First-principles data

LDA run on scheelite-type CaSeO4, keeping the CaMoO4 lattice (remark: doubtful) finished: harmonic mean of the directional hole effective masses = 2.801 m₀
PET-OMat-S (machine-learned potential) run on AgCd (Pm-3m), +2.25% biaxial strain in the (001) plane, other dimensions held finished: E_strain = 8.332 meV atom⁻¹, mean biaxial stress (tension positive) = 2.870 GPa
M06-HF run on CuHg2AlSe4 (Cm) finished: calculated minimum direct band gap = 5.691 eV
r2SCAN+D3(BJ) run on Re3S4Se2 (P3m1) finished: calculated density = 8.005 g/cm3, average nearest-neighbor distance ⟨d_NN⟩ = 2.428 Å, a-axis length = 3.283 Å, length of lattice vector c = 18.77 Å, average Re-site bond length (6 nearest neighbors) = 2.429 Å
PBEsol run on NaAu3VTe4 (P-43m) finished: enthalpy of formation = -0.2 eV per atom
HSE06 run on Fe2Ir4Cu3 (C2/m) finished: calculated band gap E_g = 0.0 eV
PBEsol run on CuSn2Sb3 (Cm), +1% biaxial strain in the (001) plane, other dimensions held finished: density of states N(E) averaged over approximately E_F ± 0.4 eV = 0.239 states/eV per atom, E_strain = 2.143 meV atom⁻¹, mean biaxial stress (tension positive) = 1.113 GPa
r2SCAN run on K2TeBrCl5 (I4mm), +2.4% [100] uniaxial strain finished: E_strain = 0.925 meV atom⁻¹, σ_uniaxial (tensile > 0) = 0.385 GPa
HISS run on MgNi2Te3 (P6_322), (0001) in-plane biaxial strain of +1.6%, no out-of-plane cell relaxation finished: calculated band gap E_g = 0.0 eV
MS2 run on Ag2CdSnTeS2Se (Cm), uniaxial [010] strain of +2.4%, laterally clamped finished: calculated minimum direct band gap = 0.148 eV
PBEsol run on Ca3Cu2O5 (Immm) finished: cell volume per atom = 12 Å3/atom
BEEF-vdW run on SiSe (P6_3mc) finished: cell volume per atom = 28 Å3/atom
HSE06 run on CuInSe2 (C2/m) finished: density of states N(E) averaged over approximately E_F ± 0.4 eV = 0.225 states/eV per atom
EAM (force field) run on Ag7Ni2 (I4/mmm) finished: elastic modulus C44 = 51.53 GPa, Poisson's ratio (Voigt–Reuss–Hill average) = 0.355, isotropic aggregate V_P = 3.952 km/s, speed of sound (shear waves, polycrystal) = 1.873 km/s, elastic-constant Debye temperature T_D = 248.9 K
PET-MAD-S 1.6 (machine-learned potential) run on ZrTl6 (Fm-3m) finished: cell volume per atom = 28 Å3/atom
PET-OMAD-S (machine-learned potential) run on CsCl-type PdAl, +1.6% isotropic strain within the (001) plane finished: cell volume per atom = 14 Å3/atom
HSE06+D3 run on InGaO3 (Cmc2_1), +2% isotropic strain within the (010) plane finished: a-axis length = 3.314 Å, b-axis lattice constant = 14.83 Å, length of lattice vector c = 5.260 Å, calculated density = 5.974 g/cm3, average nearest-neighbor distance ⟨d_NN⟩ = 1.915 Å, minimum distance from In to its nearest neighbors = 2.130 Å
HSE06+D3 run on Hf4SnS7Se3 (P3m1), +1.6% [11-20] uniaxial strain finished: calculated minimum direct band gap = 2.098 eV, E_strain = 2.305 meV atom⁻¹, σ_uniaxial (tensile > 0) = 2.002 GPa
SevenNet-l3i5+D3(BJ) (machine-learned potential) run on C6H9InF3NO (P2_1/c) finished: cell volume per atom = 10 Å3/atom
PET-OMat-S (machine-learned potential) run on Ru3Co2Rh3 (Pmm2), shear strain of +1.5% between the [010] and [001] directions finished: E_strain = 0.921 meV atom⁻¹, stress in shear = 1.484 GPa
r2SCAN+D3(BJ) run on C36H30N4 (P-1), under 2 GPa finished: cell volume per atom = 8 Å3/atom; vs observed: C36H30N4 (P-1) at ambient pressure: volume = 10.29 Å³/atom (296 K, diffraction)
HSE06+D3(BJ) run on W2ZrS5Te (P3m1) finished: calculated band gap E_g = 0.0 eV
GW (G₀W₀@HSE06) run on MgLa2TiO6 (R-3) finished: calculated band gap E_g = 5.8 eV
SevenNet-0 (machine-learned potential) run on ordered Ta0.5Nb0.5N (Pmm2), ordered, space group Pmm2, 25% unlike pairs finished: enthalpy of formation = -0.9 eV per atom